ordered CoGa0.2Al0.8 (space group P4/mmm) was studied in DFT (r2SCAN), where its calculated E_gap equals 0.00 eV.
Within DFT (PBEsol), InAl3As3P (space group Amm2) ([100], [001] shear strain component = +3%) is found to have a threshold energy for strong absorption (10 per micrometer) of 2.318 eV, a power reflection coefficient at 589 nm of 35.63 %, a refractive index at a wavelength of 589 nm of 3.941, an extinction coefficient at 589 nm of 0.279, a refractive index at a wavelength of 193 nm of 1.111 and an extinction coefficient at 193 nm of 2.558.
As measured, NiWO4 (P2/c) has an ordered moment of 2.25 μB (for Ni, by neutron diffraction, on a single crystal). Within hybrid DFT (HSE06), monoclinic NiWO4 (ε_[010] = +3%, uniaxial) is found to have a largest atomic spin magnetic moment of 1.745 μB, a strain energy of 5.079 meV/atom and a uniaxial stress (tension positive) of 5.239 GPa.
Y5ScNi2Zn4 (space group C2/m) was studied in DFT (r2SCAN), where its shortest Sc–X distance (X in the first shell) equals 2.972 Å and its longest Sc bond length in the first coordination shell equals 3.467 Å.
CuHgScTe3 (space group Cm) was studied in r2SCAN+SOC (remark: doubtful: it includes the strain energy of another functional's geometry), where its heat of formation equals -0.57 eV per atom.
Ti2W3Ni (space group C2) was studied in MACE-MPA-0 (machine-learned potential) (remark: doubtful), where its lowest zone-centre optic mode frequency (negative when imaginary) equals 40.64 cm-1.
LiCr2IO6 (space group R3) was studied in hybrid DFT (HSE06), where its heat of formation equals -1.52 eV per atom.
Sc4Ag2ZnAl (space group R-3m) was studied in WC, where its near-Fermi-level density of states (DOS, window half-width ≈ 0.2 eV) equals 0.935 states/eV per atom.
Within DFT (r2SCAN), La2Ir4GeSi3 (space group P-4m2) (-1.2% (001) biaxial strain) is found to have a strain energy of 4.598 meV/atom and a mean biaxial stress (tension positive) of -3.366 GPa.
Within HSE06+D3(BJ), ordered Ta0.5Nb0.5S2 (space group P-3m1) is found to have a volume of 17.9 Å3/atom.
Mg4MnCd3S4Te4 (space group Cm) (ε_[010] = +4.5%, uniaxial) was studied in PBEsol+SOC, where its magnetic moment equals 0.31 μ_B/atom.
Within DFT (LDA), CrFeIr2 (space group Pmmm) is found to have a magnetic moment of 0.42 μ_B/atom.